Simulation summary

According to PBE linear response, Monte Carlo, MnAs2 in Pnnm (transition: Curie) has a Curie point from linear-response theory of 84 K.
Experimentally, ScFe2 (P63/mmc) has a Curie temperature of 545 K (by magnetometry). According to PBE linear response, Monte Carlo, ScFe2 in Fd-3m (transition: Curie) has a Curie point from linear-response theory of 686 K.